Simulation summary

| compound | symmetry | case | method | remark | result | experimental value |
|---|---|---|---|---|---|---|
| ordered MoS1.5Se0.5 | - | 2D sheet | PBE | - | enthalpy of formation -0.83 eV atom⁻¹ | - |
| LiBiO3 | R-3c | - | PBEsol | - | atomic volume 12.0 Å3/atom | - |
| GaAlO3 | R3m | - | PBE | without LO-TO splitting | highest Γ-point phonon frequency 737 cm-1 | - |
| GaSc2AlB2N6 | Cm | +1% uniaxial strain along [100] | PBE | - | lattice constant a 10.71 Å; b-axis length 2.975 Å; cell parameter along the c axis 8.086 Å; density 3.826 g/cc; average nearest-neighbor distance 1.737 Å; minimum first-shell distance around Sc 2.029 Å | - |
| Ta2NbAsO10 | Amm2 | - | PBE | - | density 4.999 g/cc; average nearest-neighbor distance 1.822 Å; lattice constant a 7.023 Å; b-axis length 7.034 Å; cell parameter along the c axis 9.276 Å; ⟨d⟩ from the As site to its 3 NNs 1.725 Å | - |
| CaZnO2 | P-4m2 | - | optB88-vdW | - | computed direct band gap 1.826 eV | - |
| rutile TiO2 | P4_2/mnm | -1% uniaxial strain along [001] | PBE | - | computed bandgap 1.85 eV | unstrained TiO2 (rutile, P42/mnm): band gap = 3.0 eV |
| Li2TaNbO6 | C2 | -1.5% biaxial strain in the (001) plane | MACE-MPA-0 (machine-learned potential) | - | atomic volume 12.2 Å3/atom | - |
| Pd3Fe | Pmmn | - | MACE-MPA-0 (machine-learned potential) | - | VRH shear modulus G 50.21 GPa; E_Hill 136.8 GPa; ΔE (vs. Pm-3m phase) 9.36 meV atom⁻¹; ν_H 0.362; polycrystalline longitudinal sound velocity 4.691 km/s; aggregate shear-wave velocity V_S 2.182 km/s | - |
| TlGaSeTe | P-6m2 | - | PBE+D3(BJ) | - | atomic volume 29.8 Å3/atom | - |
| Co2NiSi6 | I4/mmm | -2% biaxial strain in the (001) plane | PBEsol | - | computed bandgap 0.00 eV | - |
| Mn4CdO8 | R-3m | - | r2SCAN | - | largest local magnetic moment (spin contribution) 4.320 μB | - |
| Ge2Ga2Te5 | R3m | +1.5% biaxial strain in the (0001) plane | rev-vdW-DF2 | - | atomic volume 27.7 Å3/atom | - |
| Ti3C2Si | P63/mmc | - | PBE | - | mean density of states in a window of roughly ±0.4 eV centred on E_F 0.313 states/eV per atom | - |
| ZrPdSi2 | Pmc2_1 | - | PW91 | - | atomic volume 16.6 Å3/atom | - |
| LaYTi2O6 | P4/mmm | at 3 GPa | PBEsol | - | (V − V_0)/V_0 -1.424 % | - |
| PdAu | R-3m | +2.25% biaxial strain in the (10-10) plane, other dimensions held | PBE | - | mean density of states in a window of roughly ±0.2 eV centred on E_F 0.672 states/eV per atom; Fermi-surface average of v_F 4.948 10⁵ m/s; energy relative to the unstrained structure 16.39 meV atom⁻¹; half-trace of the in-plane stress tensor (compression negative) 6.661 GPa | - |
| AuTlSeTe | P3m1 | at 2 GPa | PBE | doubtful | mean density of states in a window of roughly ±0.2 eV centred on E_F 0.314 states/eV per atom | - |
| Ga2AlBi3 | P-3m1 | - | PET-OMAD-S (machine-learned potential) | - | lowest q = 0 optical phonon frequency ν_opt (minus sign if imaginary) 21.67 cm-1 | - |
| As4O3S3 | C2 | - | MACE-MPA-0+D3(BJ) (machine-learned potential) | - | atomic volume 20.6 Å3/atom | - |
| Pd8Pb3Si | P-6m2 | - | LDA | - | mean density of states in a window of roughly ±0.4 eV centred on E_F 0.486 states/eV per atom | - |
| PtNi3Sn4 | R3m | - | RPBE | - | atomic volume 18.5 Å3/atom | - |
| ordered Sn0.625Ge0.375 | P-43m | +2.4% biaxial strain in the (001) plane | PBE | - | atomic volume 32.8 Å3/atom | - |
| Nb2GaC MAX phase | P6_3/mmc | - | PBEsol | - | lattice constant a 3.120 Å; cell parameter along the c axis 13.45 Å; density 7.836 g/cc; average nearest-neighbor distance 2.329 Å | a = 3.13, c = 13.56 Å (powder), density = 7.73 g/cm³ |
| TlFeSiO4 | P2_13 | - | PBE+U | - | lattice constant a 7.984 Å | - |
| Na2AgNiF6 | P2_1/c | - | PBE+U | - | enthalpy of formation -2.33 eV atom⁻¹ | - |
| TiSiO4 | P321 | - | r2SCAN | - | density 2.098 g/cc; average nearest-neighbor distance 1.694 Å; lattice constant a 5.250 Å; cell parameter along the c axis 9.279 Å; ⟨d⟩ from the Ti site to its 4 NNs 1.807 Å | - |
| Zn6SeTe5 | P3m1 | +1% uniaxial strain along [1-100] | PET-OMAD-S+D3(BJ) (machine-learned potential) | - | energy relative to the unstrained structure 0.539 meV atom⁻¹; tension-positive uniaxial stress 0.658 GPa | - |
| InGaSSe | P3m1 | +3.6% biaxial strain in the (0001) plane, other dimensions held | PBE+D3(BJ) | - | average nearest-neighbor distance 2.546 Å; minimum first-shell distance around In 2.553 Å; largest In–ligand distance in the first coordination shell 2.647 Å | - |
| Mn2Fe2CoNi3 | P4mm | - | PET-OMat-S (machine-learned potential) | - | lowest q = 0 optical phonon frequency ν_opt (minus sign if imaginary) 84.51 cm-1 | - |
| Cd2ZnTe3 | I-4m2 | - | bond-order (force field) | - | atomic volume 31.7 Å3/atom | - |
| FeSi-type CoGe | - | - | PBEsol | - | atomic volume 12.0 Å3/atom | - |